Computed values

According to DFT-r2SCAN, AlNiCoTa [R-3m] (2 + 2 superlattice) has a theoretical density of 10.32 g/cm3, a mean nearest-neighbour distance of 2.550 Å, an a of 4.191 Å, a cell length c of 20.66 Å, a mean interatomic distance between cobalt and its 8 nearest neighbouring atoms of 2.572 Å and a mean interatomic distance between nickel and its 8 nearest neighbouring atoms of 2.571 Å.
According to DFT-r2SCAN, PtLaGe2 [Cmcm] has a theoretical density of 9.389 g/cm3, a mean nearest-neighbour distance of 2.691 Å, an a of 4.430 Å, a unit-cell edge length b of 17.27 Å, a cell length c of 4.432 Å and a mean interatomic distance between platinum and its 5 nearest neighbouring atoms of 2.517 Å. As measured, PtLaGe2 (Cmcm) has a = 4.377, b = 17.186, c = 4.394 Å (X-ray diffraction, on the paper's own axes).
At the DFT-r2SCAN level, AuAgC2O6 [R32] (2 + 2 superlattice) shows a theoretical density of 6.095 g/cm3, a mean nearest-neighbour distance of 1.488 Å, an a of 4.980 Å, a cell length c of 32.34 Å, a mean interatomic distance between silver and its 6 nearest neighbouring atoms of 2.317 Å and a mean interatomic distance between gold and its 6 nearest neighbouring atoms of 2.299 Å.
At the DFT-r2SCAN level, GaAlAu2Ba [Pmm2] (1 + 1 superlattice) shows a theoretical density of 9.160 g/cm3, a mean nearest-neighbour distance of 2.820 Å, an a of 4.645 Å, a unit-cell edge length b of 4.647 Å, a cell length c of 10.55 Å and a mean interatomic distance between gallium and its 4 nearest neighbouring atoms of 2.667 Å.
According to rev-vdW-DF2, BiSmO2Br2 [P4mm] (1 + 1 superlattice) has a theoretical density of 7.438 g/cm3, a mean nearest-neighbour distance of 2.612 Å, an a of 3.950 Å, a cell length c of 7.888 Å, a mean interatomic distance between samarium and its 4 nearest neighbouring atoms of 2.337 Å and a mean interatomic distance between bismuth and its 4 nearest neighbouring atoms of 2.316 Å.
At the DFT-r2SCAN level, In8TeSeS2 [Pmm2] (1 + 1 superlattice) shows a theoretical density of 6.111 g/cm3, a mean nearest-neighbour distance of 2.879 Å, an a of 4.128 Å, a unit-cell edge length b of 6.111 Å, a cell length c of 12.81 Å and a mean interatomic distance between selenium and its 6 nearest neighbouring atoms of 2.925 Å.
According to DFT-r2SCAN, SnPb3Se2S2 [Pmm2] (2 + 2 superlattice) has a theoretical density of 7.191 g/cm3, a mean nearest-neighbour distance of 2.911 Å, an a of 4.273 Å, a unit-cell edge length b of 8.543 Å, a cell length c of 12.18 Å and a mean interatomic distance between sulfur and its 6 nearest neighbouring atoms of 3.010 Å.
At the DFT-HSE06 level, Na2Sr2ZnHgBi2 [P-4m2] (1 + 1 superlattice) shows a theoretical density of 6.140 g/cm3, a mean nearest-neighbour distance of 3.410 Å, an a of 5.565 Å, a cell length c of 7.905 Å, a mean interatomic distance between mercury and its 8 nearest neighbouring atoms of 3.418 Å and a mean interatomic distance between zinc and its 8 nearest neighbouring atoms of 3.407 Å.
According to DFT-r2SCAN, Hf2C [Fd-3m] has a theoretical density of 12.47 g/cm3, a mean nearest-neighbour distance of 2.257 Å, an a of 9.230 Å and a mean interatomic distance between hafnium and its 3 nearest neighbouring atoms of 2.257 Å.
According to DFT-r2SCAN, HgGeBiSb [P-4] (2 + 2 superlattice) has a theoretical density of 7.546 g/cm3, a mean nearest-neighbour distance of 2.743 Å, an a of 6.484 Å, a cell length c of 12.64 Å, a mean interatomic distance between antimony and its 4 nearest neighbouring atoms of 2.748 Å and a mean interatomic distance between bismuth and its 4 nearest neighbouring atoms of 2.834 Å.
At the DFT-r2SCAN level, CuSrBaO3 [Pmmn] (2 + 2 superlattice) shows a theoretical density of 5.928 g/cm3, a mean nearest-neighbour distance of 2.158 Å, an a of 4.010 Å, a unit-cell edge length b of 12.80 Å, a cell length c of 7.348 Å and a mean interatomic distance between barium and its 7 nearest neighbouring atoms of 2.744 Å.
According to DFT-r2SCAN, CdTlAu2Sc4 [P4/mmm] (1 + 1 superlattice) has a theoretical density of 8.829 g/cm3, a mean nearest-neighbour distance of 2.961 Å, an a of 3.432 Å, a cell length c of 14.22 Å, a mean interatomic distance between thallium and its 14 nearest neighbouring atoms of 3.293 Å and a mean interatomic distance between cadmium and its 14 nearest neighbouring atoms of 3.219 Å.
According to DFT-r2SCAN, B1 indium(III) nitride has a theoretical density of 8.482 g/cm3, a mean nearest-neighbour distance of 2.328 Å, an a of 4.655 Å and a mean interatomic distance between indium and its 6 nearest neighbouring atoms of 2.328 Å. Experiment gives InN (P63mc) a density of 6.88 g/cm³.
According to DFT-r2SCAN, GaAlNb2Zr2 [P4/nmm] (2 + 2 superlattice) has a theoretical density of 6.716 g/cm3, a mean nearest-neighbour distance of 2.792 Å, an a of 3.874 Å, a cell length c of 15.32 Å, a mean interatomic distance between gallium and its 9 nearest neighbouring atoms of 2.819 Å and a mean interatomic distance between aluminum and its 9 nearest neighbouring atoms of 2.833 Å.
According to DFT-r2SCAN, PtPdYb2Sb2 [P-4m2] (1 + 1 superlattice) has a theoretical density of 10.43 g/cm3, an a of 4.647 Å, a cell length c of 6.572 Å, a mean interatomic distance between platinum and its 8 nearest neighbouring atoms of 2.843 Å and a mean interatomic distance between palladium and its 8 nearest neighbouring atoms of 2.849 Å.
According to DFT-r2SCAN, Al2Ag4SrBa [Amm2] (1 + 1 superlattice) has a theoretical density of 5.867 g/cm3, a mean nearest-neighbour distance of 2.820 Å, an a of 7.546 Å, a unit-cell edge length b of 4.419 Å, a cell length c of 12.06 Å and a mean interatomic distance between barium and its 19 nearest neighbouring atoms of 3.811 Å.
At the DFT-PBEsol level, Cu2LuGdSi2 [P-3m1] (1 + 1 superlattice) shows a theoretical density of 8.084 g/cm3, a mean nearest-neighbour distance of 2.565 Å, an a of 4.093 Å, a cell length c of 7.296 Å, a mean interatomic distance between gadolinium and its 12 nearest neighbouring atoms of 3.043 Å and a mean interatomic distance between lutetium and its 12 nearest neighbouring atoms of 2.929 Å.
According to DFT-r2SCAN, GaIn3PtPd [Cmme] (1 + 1 superlattice) has a theoretical density of 9.483 g/cm3, a mean nearest-neighbour distance of 2.708 Å, an a of 8.831 Å, a unit-cell edge length b of 8.978 Å, a cell length c of 6.322 Å and a mean interatomic distance between platinum and its 8 nearest neighbouring atoms of 2.730 Å.
At the DFT-HSE06 level, zinc-blende ZnSe [F-43m] shows a theoretical density of 5.175 g/cm3, a mean nearest-neighbour distance of 2.469 Å, an a of 5.701 Å and a mean interatomic distance between selenium and its 4 nearest neighbouring atoms of 2.469 Å. As measured, it has a density of 5.27 g/cm³ (300 K) and a = 5.671 Å (cubic).
At the DFT-PBEsol level, GaAlFe2Co4 [Pmmn] (2 + 2 superlattice) shows a theoretical density of 8.271 g/cm3, a mean nearest-neighbour distance of 2.432 Å, an a of 3.980 Å, a unit-cell edge length b of 5.625 Å, a cell length c of 7.965 Å and a mean interatomic distance between aluminum and its 8 nearest neighbouring atoms of 2.436 Å.
According to DFT-r2SCAN, Mo2MnMgO8 [P2] (1 + 1 superlattice) has a theoretical density of 5.004 g/cm3, a mean nearest-neighbour distance of 1.867 Å, an a of 4.714 Å, a unit-cell edge length b of 5.710 Å, a cell length c of 4.921 Å and a β angle of the conventional unit cell of 90.25 degrees.
According to HSE06+D3, Pt2TiSe3S3 [R-3] (2 + 2 superlattice) has a theoretical density of 6.808 g/cm3, a mean nearest-neighbour distance of 2.415 Å, an a of 6.119 Å, a cell length c of 34.80 Å, a mean interatomic distance between selenium and its 3 nearest neighbouring atoms of 2.519 Å and a mean interatomic distance between sulfur and its 3 nearest neighbouring atoms of 2.396 Å.
According to DFT-r2SCAN, V2Ni3Pd3 [Pmmn] (2 + 2 superlattice) has a theoretical density of 9.786 g/cm3, a mean nearest-neighbour distance of 2.491 Å, an a of 3.710 Å, a unit-cell edge length b of 7.537 Å, a cell length c of 7.248 Å and a mean interatomic distance between nickel and its 12 nearest neighbouring atoms of 2.560 Å.
According to DFT-HSE06, Pt2Ge2TeSe [P2_1] (4 + 4 superlattice) has a theoretical density of 10.59 g/cm3, a mean nearest-neighbour distance of 2.512 Å, an a of 6.151 Å, a unit-cell edge length b of 6.152 Å, a cell length c of 12.30 Å and a β angle of the conventional unit cell of 90.05 degrees.
At the DFT-PBEsol level, Yb2Eu2Bi2O [I4/mmm] (1 + 1 superlattice) shows a theoretical density of 10.04 g/cm3, a mean nearest-neighbour distance of 2.693 Å, an a of 4.661 Å, a cell length c of 16.51 Å, an average distance from Eu to the nearest atom of 2.683 Å and an average distance from Yb to the nearest atom of 2.331 Å.
At the DFT-HSE06 level, BiBa2SbO6 [Cm] (2 + 2 superlattice) shows a theoretical density of 7.363 g/cm3, a mean nearest-neighbour distance of 2.171 Å, an a of 10.38 Å, a unit-cell edge length b of 6.013 Å, a cell length c of 10.72 Å and a β angle of the conventional unit cell of 108.9 degrees.
At the DFT-r2SCAN level, ordered Ta3Al0.5Ga0.5 [Amm2] (1 + 1 superlattice) shows a theoretical density of 14.22 g/cm3, a mean nearest-neighbour distance of 2.775 Å, an a of 4.662 Å, a unit-cell edge length b of 6.211 Å, a cell length c of 9.535 Å and a mean interatomic distance between aluminum and its 12 nearest neighbouring atoms of 2.914 Å.
At the DFT-r2SCAN level, NiPdB [P4/nbm] (2 + 2 superlattice) shows a theoretical density of 9.518 g/cm3, a mean nearest-neighbour distance of 2.123 Å, an a of 5.186 Å, a cell length c of 9.130 Å, a mean interatomic distance between nickel and its 15 nearest neighbouring atoms of 2.539 Å and a mean interatomic distance between palladium and its 15 nearest neighbouring atoms of 2.673 Å.
At the DFT-r2SCAN level, PtPdTe2 [P-6m2] (4 + 4 superlattice) shows a theoretical density of 10.59 g/cm3, a mean nearest-neighbour distance of 2.806 Å, an a of 4.204 Å, a cell length c of 22.82 Å, a mean interatomic distance between platinum and its 8 nearest neighbouring atoms of 2.819 Å and a mean interatomic distance between palladium and its 8 nearest neighbouring atoms of 2.830 Å.
At the DFT-PBEsol level, Co2Mn2SiGe [P-3m1] (2 + 2 superlattice) shows a theoretical density of 8.040 g/cm3, a mean nearest-neighbour distance of 2.350 Å, an a of 3.969 Å, a cell length c of 9.943 Å, a mean interatomic distance between germanium and its 11 nearest neighbouring atoms of 2.519 Å and a mean interatomic distance between silicon and its 11 nearest neighbouring atoms of 2.480 Å.
According to DFT-PBEsol, K2BiSbS2Te2 [Pm] (1 + 1 superlattice) has a theoretical density of 4.970 g/cm3, a mean nearest-neighbour distance of 2.932 Å, an a of 7.413 Å, a unit-cell edge length b of 4.270 Å, a cell length c of 8.089 Å and a β angle of the conventional unit cell of 108.1 degrees.
At the DFT-PBEsol level, NiCoSi2 [P2_1/m] (4 + 4 superlattice) shows a theoretical density of 6.512 g/cm3, a mean nearest-neighbour distance of 2.318 Å, an a of 4.707 Å, a unit-cell edge length b of 2.823 Å, a cell length c of 13.34 Å and a β angle of the conventional unit cell of 90.02 degrees.